* Ga3Al2P2Sb3 (No. 8): HSE06 computed band-gap energy 1.2 eV
* InAlS2(100) surface (No. 5), 20.0 Å film: HSE06 computed band-gap energy 1.6 eV
* SbP5(001) surface (No. 11), 5.4 Å film: HSE06 computed band-gap energy 1.2 eV
* Ge3SeTe2 (P3m1): LAK computed band-gap energy 0.6 eV
* Ca3Mg4 (P63/m), (0001) surface, 13.6 Å film: HSE06 computed band-gap energy 0.0 eV
* Sr2Cu, (110) film, about 8 Å thick: optB88-vdW computed band-gap energy 0.0 eV
* ZrRuSb (No. 216): PBEsol computed band-gap energy 0.0 eV
* ScIn3GaN5(100) surface (No. 44), 3.4 Å film: HISS (remark: doubtful: the cells may differ in a second way, such as a distortion that only some of them made, so their differences needn't come from the stated change) computed band-gap energy 2.4 eV
* Bi2Te3 (No. 160), 2D slab, 3 layers: HISS computed band-gap energy 1.0 eV [lab value: Bi2Te3 (rhombohedral tetradymite, R-3m): band gap = 0.14 eV (film, 10 layers, 300 K, ARPES)]
* Sc5GeTe5(100) surface (No. 12), 18.1 Å film: PBEsol computed band-gap energy 0.0 eV
* Fe2NiGa (No. 139): PBEsol+DMFT computed band-gap energy 0.0 eV
* ScInAl (No. 187): HSE06 computed band-gap energy 0.0 eV
* Ga2Al2Te5Se (No. 1): evGW0@r2SCAN computed band-gap energy 1.8 eV
* Na2Nb2Se3S(11-20) surface (No. 156), 8.7 Å film: HSE06 computed band-gap energy 0.9 eV
* LaZnAsN(11-20) surface (No. 186), 8.0 Å film: r2SCAN computed band-gap energy 0.0 eV
* BaPdP (No. 187): LDA computed band-gap energy 0.0 eV
* In3Ga2AsSb4(010) surface (No. 8), 4.4 Å film: HSE06 computed band-gap energy 1.7 eV
* Pb3CdSeTe3 (No. 8): r2SCAN computed band-gap energy 0.8 eV
* MnCoS2 (No. 115), 2D slab, 2 layers: r2SCAN+rVV10 computed band-gap energy 0.0 eV
* RbKSb2S4 (C2), (100) surface, 11.4 Å film: HISS computed band-gap energy 2.7 eV
* La2Rh (No. 166): HSE06 computed band-gap energy 0.0 eV
* ScHfIrCu(110) surface (No. 216), 9.1 Å film: r2SCAN computed band-gap energy 0.0 eV
* FeNb2TeS5 (No. 8): HSE06 computed band-gap energy 0.0 eV
* InGa2N2As (No. 156): HSE06 computed band-gap energy 0.0 eV